Simulation summary

PBE+D3(BJ) predicts that a free-standing 2D crystal of monoclinic ordered W₀.₅Mo₀.₅Se₂ (Pm) (2 layers thick) (remark: doubtful) has an EA of 3.85 eV.
PBEsol predicts that a (110)-oriented cubic C surface (Fd-3m) (H-capped slab of thickness 15.1 Å) has an EA of 0.95 eV.
LDA predicts that a (110)-oriented zinc blende HgSe surface (F-43m) (t_film = 8.7 Å) has an EA of 5.01 eV.
WC gives a (110)-oriented In1 P1 surface (t_film = 6.2 Å) an EA of 4.68 eV. When the (110) surface of In1 P1 (F-43m) is measured, the electron affinity is 4.4 eV ((110) face, derived from the photoelectric threshold).
PBE gives a (110) thin film of Li1 N1 Zn1 (around 10 Å in thickness) an EA of 3.20 eV.
LDA gives a free-standing 2D crystal of orthorhombic SnS (Pnma) (3 layers thick) an EA of 3.76 eV. Experiment gives SnS (Pnma) an electron affinity of 3.65 eV (single crystal, 300 K, XPS and IPES).
r²SCAN predicts that V_S[0] in a sheet of S2 W1 (+1.2% in-plane biaxial strain, 36-atom supercell) has an EA of 4.45 eV.
PBEsol predicts that a free-standing 2D crystal of B1 N1 (+1.6% in-plane biaxial strain) has an EA of 1.43 eV.
r²SCAN predicts that a free-standing 2D crystal of ordered AlTe₀.₅Se₀.₅ (remark: doubtful) has an EA of 3.58 eV.
HSE03 gives a (11-20)-oriented rhombohedral ordered AlP₀.₂As₀.₈ surface (R3m) (t_film = 4.0 Å) an EA of 3.57 eV.
PBEsol gives a (11-20)-oriented rhombohedral ordered AgCl₀.₅Br₀.₅ surface (R-3m) (t_film = 5.9 Å) an EA of 4.85 eV.
PBE+D3 predicts that a (11-20)-oriented trigonal ordered Mg₀.₅Cd₀.₅S surface (P3m1) (t_film = 12.2 Å) has an EA of 3.88 eV.
HSE06@PBE gives a (010)-oriented orthorhombic ordered Mg₀.₅Zn₀.₅O surface (Pmc2₁) (t_film = 16.8 Å) an EA of 3.19 eV.
SCAN gives the (0001) surface of SnO2 (P3221) (10.6 Å film) an EA of 5.77 eV. As measured, SnO2 (P42/mnm) has an electron affinity of 4.45 eV.
LDA gives a (110) thin film of O2 Si1 (thickness ≈ 12 Å, Se substituted for the outermost O) an EA of 4.32 eV.
PBEsol predicts that a free-standing 2D crystal of Ge2 Sb6 Sn1 Te12 has an EA of 4.10 eV.
rVV10 predicts that a free-standing 2D crystal of rhombohedral Ge1 Sb2 Te4 (R3m) (1-layer slab) (remark: doubtful) has an EA of 5.05 eV.
PBE gives a (010)-oriented monoclinic ordered Cd₀.₂₅Mg₀.₇₅O surface (Cm) (t_film = 8.4 Å) an EA of 3.61 eV.
HSE06 predicts that the (11-20) surface of InAlPAs (P3m1) (4.1 Å film) has an EA of 3.38 eV.
PBEsol+D3(BJ) predicts that the (11-20) surface of CdZnTe2 (R3m) (4.4 Å film) has an EA of 2.95 eV.
PBE gives a (100) slab of argutite (GeO₂) (t_film = 8.9 Å) an EA of 6.16 eV.
HSE06+D3(BJ) predicts that a (110)-oriented rock salt LiCl surface (Fm-3m) (t_film = 10.7 Å) has an EA of 1.30 eV.
PBE gives a (010)-oriented monoclinic Ge4 Se3 Sn2 Te3 surface (Cm) (t_film = 6.3 Å) an EA of 4.14 eV.
PBEsol gives a (100)-oriented monoclinic Pt1 Sn1 Te4 surface (C2/m) (t_film = 5.5 Å) an EA of 4.90 eV.
AM05 gives the (010) surface of GaAl2PAs2 (Imm2) (12.0 Å film) an EA of 4.01 eV.
SCAN gives a (11-20)-oriented trigonal Al1 As1 Ga2 Sb2 surface (P3m1) (t_film = 4.2 Å) an EA of 3.73 eV.
r2SCAN+rVV10 predicts that a free-standing 2D crystal of monoclinic Bi1 S3 Sb1 (Cm) (1-layer slab) (remark: doubtful) has an EA of 4.99 eV.
HSE06@PBE gives a (10-10)-oriented h-MgO surface (t_film = 9.1 Å) an EA of 1.93 eV. When MgO (Fm-3m) is measured, the electron affinity is 0.85 eV.
PBEsol gives the (110) surface of zinc-blende GaP (F-43m) (15.4 Å film) an EA of 4.30 eV. In the lab, the (110) surface of GaP (F-43m) shows an electron affinity of 3.45 eV (single crystal, (110) face, cleaved surface, approximate preliminary value, photoemission).
PBE+D3(BJ) gives Se_S in a sheet of S2 Sn1 (1/24 substitution) an EA of 5.22 eV.
PW91 gives a free-standing 2D crystal of hexagonal ordered InSe₀.₅S₀.₅ (P6₃mc) (1-layer slab) (remark: doubtful) an EA of 4.47 eV.
HSEsol gives a (11-20)-oriented rhombohedral Al1 As1 In1 Sb1 surface (R3m) (t_film = 8.7 Å) an EA of 3.88 eV.